First-principles data

| formula | space group | system | experimental value | theory | result |
|---|---|---|---|---|---|
| hcp Mg | P63/mmc | -1.5% biaxial strain in the (0001) plane | unstrained Mg (P63/mmc): resistivity 4.5 μΩ cm (298 K, 99.8% Mg) | r2SCAN meta-GGA | bulk resistivity at room temperature 4.0 μΩ cm |
| HfNbCN | P3m1 | - | - | PET-MAD-S 1.6 (machine-learned potential) | elastic stiffness coefficient c44 143.1 GPa; Poisson's ratio (Hill) 0.240; longitudinal wave speed c_L in a polycrystal 6.795 km/s; speed of sound (shear waves, polycrystal) 3.974 km/s; Debye temperature derived from elastic moduli 582.3 K |
| LuBi2O4Br | P4/mmm | - | volume 16.82 Å³/atom (diffraction) | PET-OMat-S+D3(BJ) (machine-learned potential) | mean atomic volume 16.8 Å^3/atom |
| Sc2GaN3 | P-3m1 | on the lattice of Sc2InN3 | - | DFT-LDA | computed minimum direct band gap 1.947 eV |
| cristobalite-type BPO4 | I-4 | at 4 GPa | BPO4 (I-4) at ambient pressure: volume 10.38 Å³/atom (diffraction) | DFT (PBEsol) | mean atomic volume 10.0 Å^3/atom |
| NaN3 | R-3m | at 9 GPa | - | PET-OMat-S (machine-learned potential) | mean atomic volume 11.9 Å^3/atom |
| anatase TiO2 | I41/amd | - | TiO2 (rutile, P42/mnm): shear modulus 109.48 GPa (single crystal, 298 K, Hill average from single-crystal constants, Brillouin scattering), Young's modulus 283 GPa (ceramic) | DFT (PBEsol) | Hill shear modulus 57.15 GPa; Hill-averaged Young's modulus 155.8 GPa; elastic stiffness coefficient c11 357.7 GPa; elastic stiffness coefficient c12 153.4 GPa; elastic stiffness coefficient c13 148.8 GPa |
| InBN₂ | P4̄m2 | +0.5% biaxial strain in the (001) plane | - | DFT (PBEsol) | mean atomic volume 9.9 Å^3/atom |
| LiPN₂ | I4̄2d | at 15 GPa | LiPN2 (I-42d) at ambient pressure: volume 9.31 Å³/atom (diffraction) | r2SCAN meta-GGA | mean atomic volume 8.5 Å^3/atom |
| WC-type MoP | - | - | - | r2SCAN meta-GGA | bulk resistivity at room temperature 11.1 μΩ cm |
| TaWMoRu | F-43m | - | - | DFT (PBEsol) | elastic stiffness coefficient c44 118.6 GPa; ħω_p (directional average) 5.039 eV; orientationally averaged ρλ figure of merit 9.231 10⁻¹⁶ Ω m²; Poisson's ratio (Hill) 0.315; longitudinal wave speed c_L in a polycrystal 5.457 km/s; speed of sound (shear waves, polycrystal) 2.838 km/s |
| Mo₂CAl | P6̄m2 | - | - | r2SCAN meta-GGA | formation energy per atom -0.11 eV atom⁻¹ |
| Ge₅Si | P3m1 | +1.5% biaxial strain in the (11-20) plane | - | PET-OMAD-S (machine-learned potential) | strain energy 4.582 meV per atom; mean in-plane stress σ_∥ (positive = tensile) 2.137 GPa |
| O3-NaRhO2 | R-3m | -1.5% biaxial strain in the (0001) plane | unstrained NaRhO2 (R-3m): a = 3.097, c = 15.527 Å (diffraction) | DFT (PBEsol) | a 3.075 Å; cell length c 15.45 Å; density 6.218 g cm⁻³; ⟨d_NN⟩ 2.127 Å; minimum first-shell distance around O 2.051 Å; longest center-to-vertex distance in the O coordination polyhedron 2.051 Å |
| LiH | Fm3̄m | at 10 GPa | LiH (Fm-3m) at ambient pressure: volume 8.45 Å³/atom (diffraction) | DFT-LDA | mean atomic volume 6.2 Å^3/atom |
| antiperovskite Sr3NSb | Pm-3m | - | optical gap 1.15 eV (at an unstated temperature, by diffuse reflectance, on a powder) | HSE06 hybrid DFT | computed minimum direct band gap 0.932 eV |